With PET-MAD-S 1.6 (machine-learned potential), we obtain for D022 Al<sub>3</sub>Ti (-0.8% [001] uniaxial strain) a V/N of 16 Å³/atom.
With PBEsol, we obtain for RuFe<sub>3</sub>Nb<sub>4</sub>Sb<sub>4</sub> in P-43m an E<sub>form</sub> of -0.4 eV per atom.
Calculations on W<sub>7</sub>Ta in Im-3m with rVV10 yield an E<sub>form</sub> of -0.1 eV per atom.
Calculations on beta-Li<sub>3</sub>Sb with PBEsol yield an a-axis lattice constant of 6.491 Å, a density ρ of 3.463 g/cm³, an average nearest-neighbor distance ⟨d<sub>NN</sub>⟩ of 2.811 Å, a minimum first-shell distance around Sb of 2.811 Å and a maximum first-shell Sb–neighbour separation r<sub>max</sub> of 2.811 Å. Experimentally, it has a = 6.56 Å (β, cubic) and a density of 3.34 g/cm³ (β, X-ray density).
With PET-OMAD-S (machine-learned potential), we obtain for laurite (RuS<sub>2</sub>) (remark: without LO-TO splitting) a highest Γ-point phonon frequency of 420 cm⁻¹.
With PBE, we obtain for CuAu-ordered Ga2AsSb in P-4m2 a V/N of 27 Å³/atom.
Calculations on TiSi<sub>2</sub>C<sub>3</sub> in P3m1 (+1.5% biaxial (0001) strain at constant perpendicular cell length) with PBEsol yield a calculated E<sub>g</sub> (direct) of 1.292 eV.
Calculations on rock salt YS in Fm-3m (at 0.5 gigapascals) with PET-OMAD-S (machine-learned potential) yield a bulk elastic modulus of 99 GPa. As measured, YS (Fm-3m) has a bulk modulus of 93 GPa (powder, high-pressure energy-dispersive XRD).